Calculated properties

Calculations on Au6CdAs [Pmm2] with MS-PBEl yield a DOS near E_F (about ±0.2 eV) of 0.276 states/eV per atom.

Calculations on AlB2-type CrB2 [P6/mmm] with DFT (r2SCAN) yield a DOS near E_F (about ±0.2 eV) of 0.400 states/eV per atom, a ⟨v_F⟩ of 3.228 10⁵ m/s, a spin polarisation in the vicinity of the Fermi level of 68.25 %, a Voigt–Reuss–Hill shear modulus of 197.2 GPa, a modulus of elasticity (Hill average) of 466.5 GPa and an elastic stiffness constant C11 of 604.7 GPa. In the lab, CrB2 (P6/mmm) shows a shear modulus of 175 GPa (single crystal, 300 K, rectangular parallelepiped resonance), a Young's modulus of 540 GPa and a C11 of 583.7 GPa (single crystal, 300 K, rectangular parallelepiped resonance).

Calculations on AuBiPd₅ [No. 123] with WC yield a DOS near E_F (about ±0.2 eV) of 0.659 states/eV per atom.

With mBEEF, we obtain for Te₂Zr [No. 186] a DOS near E_F (about ±0.2 eV) of 0.250 states/eV per atom.

Calculations on H₃Ru [No. 221] with DFT (r2SCAN) yield a DOS near E_F (about ±0.2 eV) of 0.338 states/eV per atom, a ⟨v_F⟩ of 5.960 10⁵ m/s, a Voigt–Reuss–Hill shear modulus of 110.4 GPa, a modulus of elasticity (Hill average) of 287.6 GPa, an elastic stiffness constant C11 of 520.2 GPa and an elastic stiffness constant C12 of 104.5 GPa.

With DFT (r2SCAN), we obtain for LaInGa [P63/mmc] (on the lattice of LaHgGa) a DOS near E_F (about ±0.2 eV) of 0.565 states/eV per atom.

Calculations on Bi₅Hf₃In [No. 191] with DFT-PBEsol (remark: doubtful) yield a DOS near E_F (about ±0.2 eV) of 0.654 states/eV per atom.

Calculations on CoNiP [P4/nmm] (+3% biaxial strain in the (100) plane, other dimensions held) with DFT-PBEsol (remark: doubtful: the average over energy may be far from the value at the Fermi level itself, and can even change the other way) yield a DOS near E_F (about ±0.2 eV) of 0.247 states/eV per atom.

With DFT-PBEsol, we obtain for CaNiSb₂ [No. 129] a DOS near E_F (about ±0.2 eV) of 0.498 states/eV per atom.

With DFT (r2SCAN), we obtain for Fe₂LaSn [No. 194] (on the lattice of LaFe2Ge) a DOS near E_F (about ±0.2 eV) of 0.742 states/eV per atom, a spin polarisation in the vicinity of the Fermi level of -44.26 % and a largest local magnetic moment (spin contribution) of 2.532 μB.

With DFT-PBEsol, we obtain for L21 CuNi₂Sn (-2% biaxial strain in the (111) plane) a DOS near E_F (about ±0.2 eV) of 0.521 states/eV per atom, a ⟨v_F⟩ of 6.325 10⁵ m/s, an E_strained − E_unstrained of 10.89 meV atom⁻¹ and an average in-plane normal stress (+ tensile, − compressive) of -6.969 GPa.

Calculations on Al₂PtTi [No. 11] with r²SCAN+rVV10 yield a DOS near E_F (about ±0.2 eV) of 0.478 states/eV per atom.

Calculations on AsGeNiZr [No. 129] (at 2 GPa) with DFT (LDA) (remark: doubtful: the average over energy may be far from the value at the Fermi level itself, and can even change the other way) yield a DOS near E_F (about ±0.2 eV) of 0.800 states/eV per atom.

Calculations on AgFeO₄ [No. 82] (+1.6% biaxial strain in the (100) plane) with MN15-L yield a DOS near E_F (about ±0.2 eV) of 0.425 states/eV per atom, a spin polarisation in the vicinity of the Fermi level of 55.54 % and a largest local magnetic moment (spin contribution) of 1.516 μB.

Calculations on AuIn₃Sr₄ [No. 25] with SCAN+rVV10 yield a DOS near E_F (about ±0.2 eV) of 0.653 states/eV per atom.

With DFT (r2SCAN), we obtain for IrNiZr₂ [No. 38] a DOS near E_F (about ±0.2 eV) of 0.755 states/eV per atom and a ⟨v_F⟩ of 3.452 10⁵ m/s.

Calculations on BiTe [No. 194] with HSE12 (remark: doubtful) yield a DOS near E_F (about ±0.2 eV) of 0.840 states/eV per atom.

Calculations on In3NiAl3Ge2 [P-62m] with DFT (LDA) yield a DOS near E_F (about ±0.2 eV) of 0.318 states/eV per atom.

With r²SCAN+SOC, we obtain for Bi₃FeLa₂Rh₄ [No. 115] (remark: not the ground state) a DOS near E_F (about ±0.2 eV) of 0.623 states/eV per atom, a largest local magnetic moment (spin contribution) of 3.189 μB and a magnitude of the largest atomic orbital magnetic moment of 0.080 μB.

Calculations on C₂PbTa₄Zn [No. 187] with DFT (r2SCAN) yield a DOS near E_F (about ±0.2 eV) of 0.469 states/eV per atom.

Calculations on AgCoRu [No. 25] (on the lattice of RuIrCo) with LDA (VWN) yield a DOS near E_F (about ±0.2 eV) of 1.332 states/eV per atom, a spin polarisation in the vicinity of the Fermi level of -44.84 % and a largest local magnetic moment (spin contribution) of 1.617 μB.

Calculations on Al₂Ni [No. 141] with SG4 yield a DOS near E_F (about ±0.2 eV) of 0.409 states/eV per atom.

Calculations on BPt₆Y₂ [No. 225] (on the lattice of Sc2Pt6B) with DFT-PBEsol yield a DOS near E_F (about ±0.2 eV) of 0.634 states/eV per atom, an elastic stiffness constant C11 of 318.1 GPa, an elastic stiffness constant C12 of 252.2 GPa and an elastic stiffness constant C44 of -77.18 GPa.

With OFR2, we obtain for IrPt2Cu3 [Pmmm] a DOS near E_F (about ±0.2 eV) of 0.745 states/eV per atom.